| Formula | Symmetry | Theory | Remark | Theoretical E<sub>g</sub> [eV] | expt. |
|---|---|---|---|---|---|
| NaYbS<sub>2</sub> | R-3m, no. 166 | DFT-r2SCAN | - | 0.00 | band gap 2.7 eV (optical absorption) |
| Zn(NO<sub>3</sub>)<sub>2</sub>·2H<sub>2</sub>O | P2<sub>1</sub>/c, no. 14 | r2SCAN+rVV10 | - | 3.86 | - |
| Li2MnSiO4 | Pmn21 | r2SCAN+U | - | 3.94 | - |
| InAsF<sub>6</sub> | R-3, no. 148 | DFT-r2SCAN | - | 4.02 | - |
| MnPSe3 | R-3 | r2SCAN+rVV10 | - | 1.58 | band gap 2.29 eV (295 K, optical transmission) |
| CdV<sub>2</sub>(P<sub>2</sub>O<sub>7</sub>)<sub>2</sub> | P-1, no. 2 | r2SCAN+U | - | 1.40 | - |
| BaZnTe2O7 | Ama2 | DFT-r2SCAN | - | 2.44 | - |
| Ag<sub>2</sub>CdSiTeSe<sub>3</sub> | Cm, no. 8 | r2SCAN+rVV10 | - | 0.67 | - |
| Ho(TeO3)Cl | Pnma | DFT-r2SCAN | 4f levels left out | 4.40 | - |
| KNdGeS<sub>4</sub> | P2<sub>1</sub>, no. 4 | r2SCAN+rVV10 | 4f levels left out | 2.70 | - |
| Cu3Nb2O8 | P-1 | DFT-r2SCAN | - | 1.38 | Cu3Nb2O8 (P-1): band gap 2.5 eV (film, 145 nm, 295 K, UV-vis absorption edge) |
| HoAsS | Pnma, no. 62 | DFT-r2SCAN | 4f levels left out | 0.00 | - |
| BaCu4VO(PO4)4 | P4212 | r2SCAN+U | - | 1.13 | - |
| TiTaO<sub>4</sub> | Cmm2, no. 35 | r2SCAN+U | - | 0.95 | - |
| MgMoO4 | Cmcm | DFT-r2SCAN | - | 4.33 | MgMoO4 (C2/m): optical gap 4.97 eV (the energy at which the edge's Urbach tails converge, from 100 to 500 K, by optical absorption, on a single crystal) |
| Na(CH4ON2)Cl·H2O | C2 | r2SCAN+rVV10 | - | 5.51 | - |